Computed values

At the DFT-r2SCAN level, NdGaO3 [P6_3cm, no. 185] shows a cell volume per atom of 13.5 Å³/atom. In experiments on NdGaO3 (Pnma), the volume is 11.44 Å³/atom (diffraction).
According to an independent-particle absorption spectrum (r2SCAN, shifted to HSE06's gap), SbSiTe3 [R-3, no. 148] has a theoretical maximum solar cell efficiency for a film 50 nm thick of 18.2 % and a calculated absorption onset offset E_onset − Eg of 0.34 eV.
According to DFT-r2SCAN, the (11-20) surface of Sc2V4O9 [P-3c1] has a surface energy of 1.46 J m-2.
According to r2SCAN+U, Cu5O2(PO4)2 [P-1] (temperature: 300) has a four-phonon contribution to the total scattering rate of heat-carrying phonons at room temperature (BTE, r2SCAN+U) of 25.0 % and a Λ50 (r2SCAN+U phonon BTE, 300 K) of 4.7 nm.
According to Boltzmann equation in the hybrid HSE06, Ba3Sn2 [P4/mbm, no. 127] (temperature: 300) (remark: without scattering by electrons; metallic, and in good metals electrons carry most of the heat; the lattice part leaves out scattering by electrons, so may be too high) has an average κL at room temperature (HSE06, BTE) of 0.81 W m⁻¹ K⁻¹, a HSE06 lattice thermal conductivity along the least conductive direction at room temperature of 0.79 W m⁻¹ K⁻¹ and a HSE06 anisotropy ratio (max/min) of the lattice thermal conductivity at room temperature of 1.06.
According to TASK, Cu2GeTeS2 [Cc, no. 9] has a calculated energy difference ΔEg between the smallest direct and fundamental band gaps in TASK of 0.00 eV.
According to DFT-r2SCAN, Zn2TiON2 [P6_3mc, no. 186] has a ΔHf of -1.26 eV per atom.
At the r2SCAN+rVV10 level, a (20-25)-oriented 3R-CaSi2 surface [R-3m, no. 166] shows a work function of 3.85 eV.
According to r2SCAN with spin-orbit coupling, LaWN3 [R3c] has a valence-band-edge spin splitting calculated with r²SCAN of 0.000 meV, a linear-in-k spin-splitting parameter of the valence band edge from r²SCAN of 0.05 eV Å, a Rashba contribution to the spin texture at the valence band edge (r2SCAN) of 0.00 %, a r²SCAN spin-splitting energy ΔE at the CBM of 236 meV and a valley splitting energy at the top of the valence band with the r2SCAN meta-GGA of 0.000 meV.
According to r2SCANh, Tl3AuO6 [P-1, no. 2] has a magnetic moment per atom of 0.00 μB per atom.
At the DFT-HSE06 level, LiPr2OsO6 [P2_1/c, no. 14] (remark: 4f levels left out) shows a calculated electronic band gap of 2.41 eV.
At the DFT-r2SCAN level, a (100)-oriented HfTiIr surface [Imma, no. 74] shows a surface energy of 2.43 J m-2.